Task: estimate the PBE result for Sn3Si2GeO12 (P1).
Answer: volume 16.1 Å^3/atom

Task: estimate the PBEsol result for hexagonal WPb2 (P6222, no. 180).
Answer: volume 21.5 Å^3/atom

Experimentally, Sr2NiWO6 (I4/m) has a volume of 12.22 Å³/atom (diffraction).
Q: What does PET-OMat-S (machine-learned potential) give for cubic strontium nickel tungstate (Fm-3m, no. 225)?
A: The volume is 12.8 Å^3/atom.

Task: estimate the rVV10 result for monoclinic HfPtSe4 (P2/m, no. 10) ((100) biaxial strain, ε = +0.5%).
Answer: volume 24.2 Å^3/atom